AgAu2 (P6_3/mmc) | GGA-PBEsol | formation energy: 0.03 eV per atom
MgI2 (P6_3mc) | PBE+D3(BJ) | static dielectric constant: 7.4
ordered W0.5Mo0.5SeTe (P3m1), +2.25% (0001) biaxial strain | PBE+D3(BJ) | calculated band gap: 0.56 eV
cubic AlAs, ε_[111] = +0.75%, uniaxial | GFN1-xTB (tight binding) | lowest optical phonon at the zone centre (negative if imaginary): 334.0 cm⁻¹
AgCs2PBr6 (P4/mmm) | WC | density of states within about 0.2 eV of the Fermi level: 0.152 states/eV per atom
ordered Sn0.5Ge0.5Se (Pmc2_1), -1.5% (001) biaxial strain | GW (G0W0@PBEsol) | calculated band gap: 0.58 eV
TaYBr7Cl (P1), -1.2% (100) biaxial strain | PBE+D3(BJ) (remark: doubtful) | mean electron effective mass: 1.92 electron masses
WNbCsO6 (Imma), +1.5% (100) biaxial strain | r²SCAN | calculated band gap: 3.08 eV [measured: unstrained WNbCsO6 (alloy, Fd-3m): band gap 3.5 eV (diffuse reflectance)]
WC (P6_3mc) | GGA-PBEsol | density of states within about 0.2 eV of the Fermi level: 0.235 states/eV per atom | mean Fermi velocity: 3.490 10⁵ m/s | shear modulus (Hill average): 62.60 GPa | Young's modulus (Hill average): 174.8 GPa | elastic constant C11: 353.1 GPa | elastic constant C12: 194.9 GPa [measured: WC (P-6m2): Young's modulus 710 GPa; WC (hexagonal, P-6m2): shear modulus 282 GPa]
HgZn2S3 (P3m1) | GGA-PBE (remark: doubtful: it includes the strain energy of another functional's geometry) | formation energy: -0.53 eV per atom
shcherbinaite (V2O5), -1.5% (100) biaxial strain | r²SCAN | longest distance from O to its first shell of neighbours: 2.002 Å | strain normal to the (100) plane: 0.929 %
InYN2 (P3m1) | r²SCAN | mean electron effective mass: 0.14 electron masses
HfO2, sheet, under an in-plane biaxial strain of +1.2% | GGA-PBE | electron affinity: 2.87 eV
Li3Ga (Fm-3m) | DFT-LDA | density of states within about 0.2 eV of the Fermi level: 0.408 states/eV per atom | mean Fermi velocity: 7.915 10⁵ m/s
ordered ZnS0.5Se0.5 (P3m1), +0.5% (0001) biaxial strain | PET-OMAD-S (machine-learned potential) | energy relative to the unstrained cell: 0.466 meV/atom | mean in-plane stress, positive in tension: 0.708 GPa
O3-CrKS2 | PW91+U | largest spin moment on one atom: 3.009 μB [measured: ordered moment 3.04 μB (for Cr, powder neutron diffraction)]
BiNaTe2 (P4/mmm) | DFT-LDA (remark: doubtful) | mean Fermi velocity: 3.359 10⁵ m/s
TaNiSi (F-43m), on the lattice of VNiSi | GGA-PBE | density of states within about 0.2 eV of the Fermi level: 0.646 states/eV per atom | mean Fermi velocity: 4.230 10⁵ m/s | largest spin moment on one atom: 0.000 μB
NbO2 (C2/m), uniaxial strain ∥ [001]: -4.5%, transverse dimensions constant | GGA-PBE (remark: doubtful: the average over energy may be far from the value at the Fermi level itself, and can even change the other way) | density of states within about 0.4 eV of the Fermi level: 0.313 states/eV per atom
Al3P2As (P3m1), +0.8% (0001) biaxial strain | DFT-LDA | volume: 21.1 Å³ per atom
Ti2LuKO6 (Amm2) | r²SCAN | volume: 11.7 Å³ per atom
ordered Cd0.625Zn0.375S0.875Se0.125 (R3m) | LAK | hole mass (harmonic mean over directions): 0.483 m_e
Cd2HgS2Se (P3m1), -0.8% (0001) biaxial strain | LAK | volume: 28.0 Å³ per atom
ordered Rb0.5Li0.5TaO3 (Fm-3m) | GGA-PBEsol | calculated smallest direct gap: 2.127 eV